First-principles data

With r²SCAN+rVV10, we obtain for NaLuTe2 (R-3m) a volume of 30.0 Å³/atom. With r²SCAN, we obtain for La2Ni4GaSi3 (P-4m2) a volume of 16.4 Å³/atom. With r²SCAN, we obtain for SrPd6Pt6 (Immm) a volume of 16.8 Å³/atom. Calculations on HfCoB3 (Cmcm) with r²SCAN yield a volume of 9.1 Å³/atom. With r²SCAN, we obtain for K2Cu2OsO6 (R-3m) a volume of 13.9 Å³/atom. With r²SCAN, we obtain for Ca2PtP (Amm2) a volume of 22.9 Å³/atom. With r²SCAN+U, we obtain for Sr7Mn4O13 (P21/c) a volume of 14.1 Å³/atom. Calculations on RbMn2PuCl8 (R32) with r²SCAN+U+rVV10 yield a volume of 28.1 Å³/atom. With r²SCAN, we obtain for Y2Pd3Au2 (C2/m) a volume of 18.8 Å³/atom. Calculations on CuCoSe6 (P-1) with r²SCAN yield a volume of 22.1 Å³/atom. With r²SCAN, we obtain for Sr2RhPtZn6 (Fm-3m) a volume of 22.2 Å³/atom. With r²SCAN+rVV10, we obtain for Ba2UAs3 (C2/m) a volume of 31.6 Å³/atom. Calculations on MoMn2Co (Fm-3m) with r²SCAN yield a volume of 12.8 Å³/atom. Calculations on Sc2Ag3Zn4 (P-3m1) with r²SCAN yield a volume of 16.6 Å³/atom. Calculations on Ba3In2NpO9 (P-3m1) with r²SCAN yield a volume of 15.3 Å³/atom. Calculations on Ra4Te3Se (Cmmm) with r²SCAN+rVV10 yield a volume of 45.0 Å³/atom. Calculations on LaCuIn4 (Cmcm) with r²SCAN yield a volume of 23.8 Å³/atom. Calculations on NbFeGe (P4/nmm) with r²SCAN yield a volume of 14.9 Å³/atom. With r²SCAN, we obtain for Cs2Cu3ZrF12 (P21/m) a volume of 15.8 Å³/atom. When it is measured, the volume is 16.13 Å³/atom (125 K, diffraction). Calculations on KGdCdTe3 (Cmcm) with r²SCAN+rVV10 yield a volume of 34.1 Å³/atom. Calculations on BaNi2Si2 (P4/nmm) with r²SCAN yield a volume of 19.2 Å³/atom. In experiments on BaNi2Si2 (Cmcm), the volume is 19.70 Å³/atom (diffraction). With r²SCAN, we obtain for CoNi2Be3 (Cmmm) a volume of 8.6 Å³/atom. With r²SCAN+rVV10, we obtain for AgZnBr3 (C2/m) a volume of 27.5 Å³/atom. Calculations on SrNb10SiO19 (P63) with r²SCAN yield a volume of 12.2 Å³/atom. With r²SCAN, we obtain for BaIrF6 (R-3) a volume of 16.4 Å³/atom. In experiments on it, the volume is 14.38 Å³/atom (293 K, diffraction). Calculations on LiSrGdSe3 (C2/m) with r²SCAN+rVV10 yield a volume of 25.6 Å³/atom. Calculations on Cs4La3AcTe8 (R-3m) with r²SCAN+rVV10 yield a volume of 43.6 Å³/atom. With r²SCAN+U+rVV10, we obtain for CuAu2F8 (P-1) a volume of 13.2 Å³/atom. Calculations on HfNi4 (P4/mmm) with r²SCAN yield a volume of 12.2 Å³/atom. With r²SCAN+rVV10, we obtain for CsSrTaS4 (P21/m) a volume of 31.0 Å³/atom. With r²SCAN, we obtain for RbNaOs2O8 (C2/m) a volume of 19.8 Å³/atom. Calculations on Sc6Ni16Al7 (Fm-3m) with r²SCAN yield a volume of 13.6 Å³/atom.